Simulation summary

We ran DFT-LDA on LuCu4In [#216] and found that its E_form is -0.32 eV/atom. We ran hybrid DFT (HSE06) on Ac2Lu2Te5S [#8] and found that its E_form is -1.80 eV/atom. When Y3AuZn2 [P-3m1] is calculated with hybrid DFT (HSE06), the E_form is -0.57 eV/atom. When MgNiSi [#129] is calculated with DFT (r2SCAN), the E_form is -0.39 eV/atom. We ran HSE06+D3(BJ) on I8Br3Cl [#1] and found that its E_form is -0.43 eV/atom. When Sc3Zr [P4/mmm] is calculated with hybrid DFT (HSE06) (remark: doubtful: it includes the strain energy of another functional's geometry), the E_form is 0.05 eV/atom. We ran OFR2 on Sc4AlN5 [#71] (remark: doubtful: it includes the strain energy of another functional's geometry) and found that its E_form is -1.95 eV/atom. We ran DFT (PBEsol) on Nb2WZn [#123] and found that its E_form is -0.02 eV/atom. When ScBa2TaO6 [#38] is calculated with AM05, the E_form is -3.29 eV/atom. When MgIn2O4 [R3m] is calculated with DFT-LDA (remark: doubtful: it includes the strain energy of another functional's geometry), the E_form is -2.18 eV/atom. When Pt4TeS3Se4 [#8] is calculated with r2SCAN+D3(BJ), the E_form is -0.45 eV/atom. When Ti3MoN4 [#187] is calculated with hybrid DFT (HSE06), the E_form is -1.31 eV/atom. We ran DFT-LDA on CuAl2AsS2 [#119] and found that its E_form is -0.79 eV/atom. When Nb3CN2 [#189] is calculated with WC (remark: doubtful: it includes the strain energy of another functional's geometry), the E_form is -1.00 eV/atom. We ran r2SCAN+D4 on Rb2Cd2F4BrCl [#107] and found that its E_form is -2.34 eV/atom. When B4N2PAs [#156] is calculated with PET-OMat-S (machine-learned potential), the E_form is -0.11 eV/atom. We ran hybrid DFT (HSE06) on Au3Al [Immm] and found that its E_form is -0.25 eV/atom. We ran AM05 on Ba2InO4 [#139] and found that its E_form is -2.20 eV/atom. When Fr2K2OCl2 [#139] is calculated with DFT (r2SCAN), the E_form is -1.76 eV/atom. When ZrSi4C5 [#156] is calculated with DFT (PBEsol), the E_form is -0.11 eV/atom. We ran DFT (r2SCAN) on BaSrF2 [#166] and found that its E_form is -3.10 eV/atom. When LaCuZnGe2 [I-4m2] is calculated with DFT (PBEsol), the E_form is -0.55 eV/atom. When V2AlC (P63/mmc) is measured, the formation enthalpy is -188.3 kJ/mol (298 K, from measured equilibrium temperature). When vanadium aluminum carbide [#160] is calculated with RPA@r2SCAN, the E_form is -0.52 eV/atom. We ran vdW-DF3-opt1 on Zn3IrSn8 [#221] and found that its E_form is 0.01 eV/atom. When HfNbCN [#51] is calculated with PET-MAD-S 1.6 (machine-learned potential), the E_form is -1.18 eV/atom. When NaCuSe [#187] is calculated with hybrid DFT (HSE06), the E_form is -0.76 eV/atom. When Ti2NP [#160] is calculated with DFT-LDA, the E_form is -1.70 eV/atom. When TiNbCo10 [C2/m] is calculated with SevenNet-0 (machine-learned potential), the E_form is -0.13 eV/atom. We ran DFT-LDA on InGa4P4Sb [#160] and found that its E_form is -0.25 eV/atom. When B4PAsSb2 [#38] is calculated with PET-MAD-S 1.6+D3(BJ) (machine-learned potential), the E_form is 0.09 eV/atom. We ran WC on YNi2Zn4 [I4/mmm] and found that its E_form is -0.33 eV/atom. We ran DFT-LDA on WTa2Pt [#123] and found that its E_form is -0.29 eV/atom.